How well do first-principles methods describe Ba2Mn2OSe2F2 (I4/mmm)?

Lattice constant c
- calculated, PBEsol: 19.41 Å
- lab: 19.592 Å (powder, 295 K, X-ray Rietveld refinement)

Lattice constant a
- calculated, PBEsol: 4.225 Å
- lab: 4.276 Å (powder, 295 K, X-ray Rietveld refinement)